DFT results

NH4Cl phase III; r2SCANh; aggregate shear modulus 14.2 GPa; E (polycrystalline average) 36.2 GPa; orientation-averaged Poisson's ratio 0.270; elastic constant C11 47.5 GPa; elastic constant C12 15.6 GPa; elastic constant C13 15.6 GPa
ferroelectric LiNbO3 (space group R3c); rVV10; aggregate shear modulus 64.3 GPa; E (polycrystalline average) 163 GPa; orientation-averaged Poisson's ratio 0.263; elastic constant C11 199 GPa; elastic constant C12 64.5 GPa; elastic constant C13 69.8 GPa; vs experiment: shear modulus 68 GPa, Young's modulus 170 GPa, Poisson's ratio 0.25, C11 203 GPa (single crystal, constant field), C12 53 GPa (single crystal), C13 75.2 GPa (single crystal)
aragonite-type SrCO3; r2SCAN+D4; aggregate shear modulus 33.8 GPa; E (polycrystalline average) 86.7 GPa; orientation-averaged Poisson's ratio 0.284; elastic constant C11 78.5 GPa; elastic constant C12 35.6 GPa; elastic constant C13 47.0 GPa; vs experiment: shear modulus 31 GPa (Brillouin scattering)
spinel ZnCr2S4; revTPSS; aggregate shear modulus 39.1 GPa; E (polycrystalline average) 103 GPa; orientation-averaged Poisson's ratio 0.313; elastic constant C11 133 GPa; elastic constant C12 70.7 GPa; elastic constant C13 70.7 GPa
nichromite (NiCr2O4); GGA-PBEsol; aggregate shear modulus 37.3 GPa; E (polycrystalline average) 105 GPa; orientation-averaged Poisson's ratio 0.412; elastic constant C11 230 GPa; elastic constant C12 183 GPa; elastic constant C13 183 GPa; vs experiment: C11 252 GPa (spinel), C12 140 GPa (spinel)
Na3Li(SO4)2·6H2O (space group #161); HSE06 hybrid DFT; aggregate shear modulus 15.4 GPa; E (polycrystalline average) 39.6 GPa; orientation-averaged Poisson's ratio 0.284; elastic constant C11 53.4 GPa; elastic constant C12 21.6 GPa; elastic constant C13 17.9 GPa
α-CsCl (space group Pm-3m); r2SCAN+D4; aggregate shear modulus 11.4 GPa; E (polycrystalline average) 28.5 GPa; orientation-averaged Poisson's ratio 0.252; elastic constant C11 38.1 GPa; elastic constant C12 9.6 GPa; elastic constant C13 9.6 GPa; vs experiment: shear modulus 10.1 GPa (298 K, Hill average of single-crystal elastic constants, ultrasonic), Young's modulus 25 GPa (cubic, polycrystal, 293 K), Poisson's ratio 0.27 (cubic, 293 K, polycrystal average from single-crystal data), C11 36.4 GPa (cesium chloride), C12 9.2 GPa (CsCl structure, single crystal, 298 K, adiabatic, ultrasonic)
gamma-CuBr (space group #216); HSE06 hybrid DFT; aggregate shear modulus 11.7 GPa; E (polycrystalline average) 32.1 GPa; orientation-averaged Poisson's ratio 0.370; elastic constant C11 50.2 GPa; elastic constant C12 36.9 GPa; elastic constant C13 36.9 GPa; vs experiment: C11 43.5 GPa, C12 34.9 GPa